Within GGA-PBEsol, MgZnTe2 [R3m] (remark: doubtful) is found to have a static dielectric constant of 10.

TiO2 [Fd-3m] was studied in GGA-PBE, where its static dielectric constant equals 7. In the lab, TiO2 (rutile, P42/mnm) shows a static permittivity of 173 (single crystal, along the principal crystal axis).

Within r²SCAN, Sc2InGaO6 [R3] (under uniaxial strain of +1.5% in the [1-100] direction) is found to have a static dielectric constant of 17.

Within GGA-PBEsol, CdZn2SSe2 [P3m1] (remark: doubtful) is found to have a static dielectric constant of 10.

Within GGA-PBEsol, InSc2AlN4 [P-4m2] (biaxially strained by -0.75% in the (001) plane) is found to have a static dielectric constant of 12.

Within GGA-PBEsol, MgZnO2 [P3m1] (biaxially strained by +1.5% in the (0001) plane) is found to have a static dielectric constant of 8.

Ca6PBiCl6 [P4/mmm] was studied in GGA-PBE, where its static dielectric constant equals 15.

Li2SrGeS4 [I-42m] was studied in LDA, where its static dielectric constant equals 9.

SrCrO4 [I4_1/amd] was studied in GGA-PBEsol, where its static dielectric constant equals 8.

CdHgBr4 [C2/m] was studied in PBE+D3(BJ), where its static dielectric constant equals 10.

Within GGA-PBEsol, MgCd2ZnS4 [P3m1] (-3.6% uniaxial strain along [11-20], other dimensions held) is found to have a static dielectric constant of 8.

Within r²SCAN, Sr2MgWO6 [I4/m] (ε_biax = -3% in the (001) plane, all other strains zero) is found to have a static dielectric constant of 16.

Hf2GeSiO8 [I-4] was studied in GGA-PBEsol, where its static dielectric constant equals 16.

Within GGA-PBEsol, Ga2AlN3 [Immm] (-3% strain along [100], no Poisson relaxation) is found to have a static dielectric constant of 32.

Ta2O5 [Cmmm] was studied in GGA-PBEsol (remark: doubtful), where its static dielectric constant equals 114. In the lab, Ta2O5 (phase not stated) shows a static permittivity of 25 (bulk material).

SnS2 [I-42d] (biaxially strained by -1.2% in the (001) plane) was studied in GGA-PBE, where its static dielectric constant equals 9. Measurements on unstrained SnS2 (P-3m1) find a static permittivity of 17.8 (in the basal plane).

Within GGA-PBE, cubic SrF2 [Fm-3m] is found to have a static dielectric constant of 8. Measurements on it find a static permittivity of 6.5 (300 K, at 500 Hz-100 GHz).

Within GGA-PBE, hexagonal ZnTe [P6_3mc] (biaxially strained by +1% in the (0001) plane) (remark: doubtful) is found to have a static dielectric constant of 12. Measurements on unstrained ZnTe (cubic, F-43m) find a static permittivity of 9.7 (298 K).

rock salt NaF [Fm-3m] (ε_biax = +2% in the (111) plane, all other strains zero) was studied in GGA-PBE, where its static dielectric constant equals 6. Experimentally, unstrained NaF (Fm-3m) has a static permittivity of 5.08 (298 K).

rock salt AgCl (starting from the P21/m structure) was studied in GGA-PBEsol, where its static dielectric constant equals 12. In experiments on it, the static permittivity is 9.55 (at 2 K).

Within GGA-PBE, ScSi2NbO8 [I-4m2] is found to have a static dielectric constant of 16.

InGa5P6 [Cm] (biaxially strained by +1.5% in the (001) plane) was studied in GGA-PBE (remark: doubtful), where its static dielectric constant equals 14.

MgZn2O3 [P-3m1] (external pressure of 3 GPa) was studied in GGA-PBE, where its static dielectric constant equals 20.

NaH [Fm-3m] was studied in GGA-PBEsol, where its static dielectric constant equals 10.

Within GGA-PBE, SnGe3O8 [Cmmm] (under uniaxial strain of -4.5% in the [001] direction) is found to have a static dielectric constant of 19.

Mg4SSe3 [P-6m2] was studied in GGA-PBEsol, where its static dielectric constant equals 14.

w-BN [P6_3mc] (external pressure of 2 GPa) was studied in LDA, where its static dielectric constant equals 7. Experimentally, BN (phase not stated) at ambient pressure has a static permittivity of 7.1.

Within GGA-PBE, zinc blende AlP (in the GaP lattice) is found to have a static dielectric constant of 10. As measured, unstrained AlP (zincblende, F-43m) has a static permittivity of 9.8.

Within GGA-PBEsol, rhombohedral Al4C3 [R-3m] is found to have a static dielectric constant of 17.

Within GGA-PBEsol, YAlO3 [R-3c] (under uniaxial strain of +0.5% in the [0001] direction) is found to have a static dielectric constant of 88. Experiment gives unstrained YAlO3 (orthorhombic, Pnma) a static permittivity of 16 (at 1 MHz).

cubic Li2S was studied in GGA-PBE, where its static dielectric constant equals 8.

Within GGA-PBEsol, ScInN2 [R-3m] (-1.6% biaxial strain in the (0001) plane) is found to have a static dielectric constant of 38.